DFT results

Calculations on Li$_{5}$NCl$_{2}$ (P-6m2, #187) with r²SCAN yield a D$_{calc}$ of 1.78 g/cm3 and a formation energy ΔE$_{cp}$ relative to the most competing phases of 34 meV/atom. Calculations on BaIn (Pm-3m, #221) with PBE yield a D$_{calc}$ of 5.35 g/cm3, a formation energy ΔE$_{cp}$ relative to the most competing phases of 35 meV/atom, a crystal binding energy relative to isolated atoms of 2.51 eV per atom and a total DOS at the Fermi energy of 0.83 per eV per atom. Calculations on Ca$_{3}$SnN (Pm-3m, #221) with r²SCAN yield a V/N of 23.3 Å3/atom. Calculations on RbIn(SeO$_{3}$)$_{2}$ (P-3m1, #164) with HSE06 yield a V/N of 20.4 Å3/atom. In the lab, RbIn(SeO3)2 (Pnma) shows a volume of 16.77 Å³/atom (200 K, diffraction). Calculations on VCO$_{4}$ (Cmm2, #35) with r2SCAN+D4 yield an ε(0) of 19.6. Calculations on NbSeS$_{2}$ (P-1, #2) with r2SCAN+rVV10 yield a D$_{calc}$ of 4.77 g/cm3, a formation energy ΔE$_{cp}$ relative to the most competing phases of 74 meV/atom and a crystal binding energy relative to isolated atoms of 4.75 eV per atom. Calculations on Pt$_{7}$Al (Fm-3m, #225) with PBEsol yield a logarithmically averaged phonon energy ħω_log of 10.7 meV, a clean-limit London penetration depth of 40 nm, an intrinsic coherence length ξ$_{0}$ of 793 nm and a twice the first moment of the Eliashberg function α²F(ω) of 77 meV². Calculations on PbSnF$_{6}$ (R-3, #148) with r²SCAN yield a magnetic moment of 0.00 μ_B/atom.